crystal  symmetry  measured  functional  result
yttrium nickelate (YNiO3)  R-3  YNiO3 (monoclinic distorted perovskite, insulating state, P21/c): ordered moment = 0.7 μB (powder, for Ni)  r2SCAN+U+rVV10  maximum local magnetic moment 1.46 μB; magnetization 0.22 T; energy gain of the FM state over the most stable alternative spin configuration 28 meV per magnetic atom
TaO(AsO4)  P4/n  -  r²SCAN  formation energy from the elements -2.21 eV/atom